First-principles data

DD-r2SCANH with spin-orbit coupling gives F6 Na2 Th1 in P321 a computed energy gap of 12.29 eV.
r2SCAN gives CoNiH2 in P4/mmm a computed energy gap of 0.00 eV.
HSE06 gives BiMg2VO6 in Cmcm a computed energy gap of 4.69 eV.
HSE06 predicts that K1 Te2 Tl1 in I4/mcm has a computed energy gap of 0.69 eV.
HSE06 gives BaTe (barium monotelluride) in Pm-3m a computed energy gap of 1.50 eV.
r2SCAN+rVV10 gives Co1 Ni1 Sn1 in P63/mmc a computed energy gap of 0.00 eV.
r2SCANh gives matlockite-type lanthanum oxide chloride a computed energy gap of 5.48 eV.
PBE predicts that K2 O6 Sb1 Ta1 in Fm-3m has a computed energy gap of 2.31 eV.
HSE06 gives Ga4Hf3O12 in R3 a computed energy gap of 4.98 eV.
an optimally tuned hybrid with spin-orbit coupling predicts that SrHg(CO3)2 in P21/c has a computed energy gap of 6.48 eV.
HSE06 gives Na3Mg2PCl4 in R-3m a computed energy gap of 3.33 eV.
r2SCAN predicts that Ca1 Mg1 Mn1 N2 in P21/m has a computed energy gap of 1.13 eV.
HSE06 predicts that Cs2LiCo(CN)6 in Fm-3m has a computed energy gap of 6.77 eV.
r2SCAN predicts that Co5 Ga3 in P4/mmm has a computed energy gap of 0.00 eV.
HSE06 gives Au2 P2 Rb2 Se6 in C2/m a computed energy gap of 1.86 eV. As measured, it has a band gap of 1.95 eV (powder, 295 K, diffuse reflectance absorption edge).
HSE06 gives Br6 Se1 Tl2 in I4/m a computed energy gap of 2.31 eV.